## ZrCo2Si3 (space group I4/mmm)
SevenNet-l3i5 (machine-learned potential) results
frequency of the lowest Γ-point optical mode (negative values denote imaginary frequencies): 65.12 cm^-1

## SrMoO4 (space group I41/amd)
hybrid DFT (HSE06) results
cell volume per atom: 16.9 A^3/atom
measured: SrMoO4 (I41/a): volume 14.59 Å³/atom (diffraction)